Calculated properties

Al₂As₃Ga (P3̄m1, No. 164) was studied in r²SCAN, where its energy of formation equals -0.19 eV per atom. Within MACE-MPA-0 (machine-learned potential), Co₃NiSi₈ (R3̄m, No. 166) (+1% (0001) biaxial strain) is found to have a volume of 13.2 Å³ per atom. C₅Si₃Sn₂ (R3m, No. 160) was studied in PBE, where its calculated smallest direct gap equals 2.377 eV. H₄Li₂Pd (I4/mmm, No. 139) was studied in LDA, where its volume equals 8.7 Å³ per atom. W4S5Se3 (Pm) (Pm order with 25% unlike pairs) was studied in LDA (VWN), where its calculated band gap equals 0.69 eV. CdHg₂MgSe₄ (Pmm2, No. 25) was studied in PBEsol, where its volume equals 28.3 Å³ per atom. Within r2SCAN+rVV10, zinc-blende GeSn (P = 2 GPa) is found to have a volume of 27.6 Å³ per atom. Within r2SCANh, HfO₆Si₂ (C2, No. 5) is found to have a calculated smallest direct gap of 6.831 eV. Experiment gives unstrained AgNbO3 (Pbcm) a volume of 12.15 Å³/atom (292 K, diffraction). tetragonal AgNbO₃ (+1% (001) biaxial strain) was studied in PBEsol, where its volume equals 12.1 Å³ per atom. Within LDA, O₃PbSn (Amm2, No. 38) (-3.6% (001) biaxial strain) is found to have a longest distance from O to its first shell of neighbours of 2.082 Å and a strain normal to the (001) plane of 3.146 %. CFeO₂Sr (P4/mmm, No. 123) (under uniaxial strain of +1.5% in the [001] direction, other dimensions fixed) was studied in r2SCAN+rVV10, where its net moment equals 0.37 μB per atom. Within CHGNet 0.3.0 (machine-learned potential), NbSe₄V (Cmmm, No. 65) (-1% (001) biaxial strain) is found to have an energy relative to the unstrained cell of 1.431 meV/atom and a mean in-plane stress, positive in tension of -0.986 GPa. As measured, unstrained Al2O4Zn (Fd-3m) has a Young's modulus of 230 GPa (ceramic). As measured, unstrained Al2O4Zn (gahnite, Fd-3m) has a shear modulus of 95.1 GPa (Voigt-Reuss-Hill average, Brillouin scattering). As measured, unstrained Al2O4Zn (spinel, Fd-3m) has a C11 of 295 GPa (single crystal, 298 K, Brillouin scattering), a C12 of 163 GPa (single crystal, 298 K, Brillouin scattering) and a C44 of 139 GPa (single crystal, 298 K, Brillouin scattering). Al₂O₄Zn (Fd3̄m, No. 227) (with the lattice vectors of ZnGa₂O₄) was studied in PBE, where its shear modulus (Hill average) equals 86.41 GPa, its Young's modulus (Hill average) equals 208.5 GPa, its elastic constant C11 equals 190.1 GPa, its elastic constant C12 equals 82.47 GPa and its elastic constant C44 equals 118.7 GPa. Within HSE06@PBE, Mo₂SSeTe₂ (P3m1, No. 156) (+1.5% (0001) biaxial strain) (remark: doubtful: the step to a band edge, which was taken from another method's bands, may not hold here) is found to have a calculated smallest direct gap of 0.811 eV. In the lab, unstrained Ag3VO4 (C2/c) shows a volume of 14.55 Å³/atom (153 K, diffraction). Within r²SCAN, Ag3VO4 (P-1) (+2% biaxial strain in the (001) plane) is found to have a volume of 14.7 Å³ per atom. Experimentally, CaF2 (Fm-3m) has a density of 3.186 g/cm³ (fluorite, from X-ray cell) and a = 5.46 Å (cubic). Within PBE, fluorite CaF₂ is found to have a density of 3.093 g/cm³, a mean distance to the nearest neighbour of 2.388 Å, a lattice constant a of 5.514 Å and a shortest distance from Ca to another atom of 2.388 Å. CuGaIn₄S₈ (F4̄3m, No. 216) was studied in PET-OMAD-S (machine-learned potential), where its bulk modulus equals 74 GPa. Within HSE06@PBE, Al₂O₆PbZr (Imm2, No. 44) is found to have a calculated band gap of 3.93 eV. Within PBE, Ge₂Ni₃PtSi₂ (Pm, No. 6) (+1% axial strain in the [010] direction) is found to have a density of states within about 0.4 eV of the Fermi level of 0.302 states/eV per atom. Experimentally, unstrained Bi2O6Sr (P-31m) has a volume of 15.77 Å³/atom (diffraction). Bi₂O₆Sr (P3̄1m, No. 162) (-3% axial strain in the [0001] direction) was studied in MACE-MPA-0 (machine-learned potential), where its volume equals 16.5 Å³ per atom. Ni4GeSi3 (R3) was studied in revPBE (remark: doubtful: it includes the strain energy of another functional's geometry), where its energy of formation equals -0.29 eV per atom. Hf2ZrMoN4 (Pmm2) was studied in PBE, where its density equals 10.84 g/cm³, its mean distance to the nearest neighbour equals 2.207 Å, its lattice constant a equals 3.194 Å, its lattice constant b equals 4.508 Å, its lattice constant c equals 6.384 Å and its mean distance from the Mo site to its 6 nearest neighbours equals 2.289 Å. Within optB88-vdW, BaCaTi2O6 (P4/mmm) is found to have a mean electron mass of 0.57 electron masses. Within r2SCAN+rVV10, FeMnPdPt (Pmmm, No. 47) (remark: doubtful: the average over energy may be far from the value at the Fermi level itself, and can even change the other way) is found to have a density of states within about 0.4 eV of the Fermi level of 0.587 states/eV per atom.